Mn3GaN (P4/mmm), +1.5% isotropic strain within the (001) plane; DFT (PBEsol) (remark: not the ground state); a-axis lattice constant: 3.801 Å; length of lattice vector c: 3.707 Å; density ρ: 7.705 g cm⁻³; mean NN distance: 2.033 Å; minimum first-shell coordination distance d_min of Ga: 2.655 Å; maximum distance from Ga to its first-shell neighbors: 2.688 Å
ordered Sn0.75Ge0.25 (C2/c), -2.4% isotropic strain within the (001) plane; DFT (PBEsol); a-axis lattice constant: 6.087 Å; unit-cell edge length b: 15.63 Å; length of lattice vector c: 4.335 Å; density ρ: 7.353 g cm⁻³; mean NN distance: 2.855 Å; minimum first-shell coordination distance d_min of Ge: 2.693 Å
Nb3WMo3 (R3m); r2SCAN meta-GGA; a-axis lattice constant: 3.077 Å; length of lattice vector c: 43.83 Å; density ρ: 10.40 g cm⁻³; mean NN distance: 2.708 Å; minimum first-shell coordination distance d_min of Nb: 2.719 Å; maximum distance from Nb to its first-shell neighbors: 3.077 Å
Li2CoCl4 (Cmmm), -3% isotropic strain within the (001) plane; DFT (PBE); a-axis lattice constant: 7.090 Å; unit-cell edge length b: 9.948 Å; length of lattice vector c: 3.684 Å; density ρ: 2.743 g cm⁻³; mean NN distance: 2.447 Å; minimum first-shell coordination distance d_min of Co: 2.408 Å [experimental value: Li2CoCl4 (low temperature orthorhombic, Cmmm): a = 7.139, b = 10.19, c = 3.594 Å (3.5 K, neutron powder diffraction, on the paper's own axes)]